DFT results

Q: What does BEEF-vdW give for NbMoCu2Al4 (C2)?
A: The E_form is -0.17 eV/atom.

Q: What does DFT-PBEsol give for tetragonal NpSbSe (P4/nmm, no. 129)?
A: The isotropic aggregate VS is 2.176 km s⁻¹ and the ΘD (elastic) is 250.2 K.

Q: What does DFT-r2SCAN give for tetragonal Hf₄Fe₂IrRh (P4/mmm, no. 123)?
A: The D(E) averaged from about 0.2 eV below to about 0.2 eV above EF is 0.415 states/eV per atom, the spin polarization near the Fermi level is 61.63 % and the highest spin magnetic moment among all atomic sites is 1.619 Bohr magnetons.

Q: What does PET-OMat-S (machine-learned potential) give for tetragonal Nb₂Ni (I4/mcm, no. 140)?
A: The elastic stiffness coefficient c44 is 59.11 GPa, the νH is 0.358, the longitudinal wave speed cL in a polycrystal is 5.548 km s⁻¹, the isotropic aggregate VS is 2.609 km s⁻¹ and the ΘD (elastic) is 348.6 K.

Q: What does DFT-r2SCAN give for La2PdAs2 (P63/mmc)?
A: The lattice constant a is 4.399 angstrom, the unit-cell edge length c is 15.15 angstrom, the density ρ is 6.986 g/cc, the mean nearest-neighbor separation is 2.880 angstrom, the smallest first-neighbour distance of palladium is 2.540 angstrom and the d_max from Pd to its first coordination shell is 2.540 angstrom.

Q: What does PET-MAD-S 1.6 (machine-learned potential) give for tetragonal IrCuCdGa (I4̄m2, no. 119) (remark: without LO-TO splitting)?
A: The ω_max(Γ) is 195 cm^-1.

Q: What does PBE0 give for orthorhombic InAl₃As₃P (Amm2, no. 38) (+1.5% [100]/[001] shear strain)?
A: The calculated E_gap is 2.50 eV.

Task: estimate the PET-OMAD-S (machine-learned potential) result for orthorhombic MoIr (Pnma, no. 62) (-2% uniaxial strain parallel to [001]).
Answer: atomic volume 14.4 Å^3/atom
Measurements on unstrained MoIr (Pmma) find a volume of 14.64 Å³/atom (diffraction).

Task: estimate the LDA (VWN) result for orthorhombic TiSiO₄ (Cmmm, no. 65).
Answer: conduction-band effective mass 0.82 mₑ

Task: estimate the HSE06+D3(BJ) result for trigonal SnZnSe₂ (P3m1, no. 156).
Answer: conduction-band effective mass 0.40 mₑ

Q: What does DFT-r2SCAN give for rhombohedral Pb₂Si₃C₂Ge₃ (R3m, no. 160)?
A: The density ρ is 6.155 g/cc, the mean nearest-neighbor separation is 2.206 angstrom, the lattice constant a is 3.506 angstrom, the unit-cell edge length c is 56.31 angstrom and the mean distance between the Pb site and its first-shell neighbors is 2.881 angstrom.

Task: estimate the DFT-PBEsol result for orthorhombic Ag₂HfSe₃ (Cmc2₁, no. 36).
Answer: atomic volume 25.0 Å^3/atom

Q: What does DFT-r2SCAN give for cubic Ta₃TiRh₄Cu₁₆ (P4̄3m, no. 215) (pressurized to 2 GPa)?
A: The atomic volume is 12.5 Å^3/atom.

Task: estimate the DFT-PBEsol result for Pd4AuNiSn4 (Pm) (remark: without LO-TO splitting).
Answer: ω_max(Γ) 238 cm^-1

Q: What does rVV10 give for alpha-oxygen (O) (initial space group C2/m)?
A: The lattice constant a is 4.103 angstrom, the b-axis lattice constant is 5.318 angstrom, the unit-cell edge length c is 3.357 angstrom, the density ρ is 1.573 g/cc, the mean nearest-neighbor separation is 1.227 angstrom and the angle between the a and c axes of the conventional cell is 112.8 deg.
When it is measured, the density is 1538 kg/m³ (α).

Q: What does DFT-PBEsol give for Y3TiCo8 (R3m) (at 2.5 GPa) (remark: doubtful: the average over energy may be far from the value at the Fermi level itself, and can even change the other way)?
A: The D(E) averaged from about 0.4 eV below to about 0.4 eV above EF is 1.349 states/eV per atom.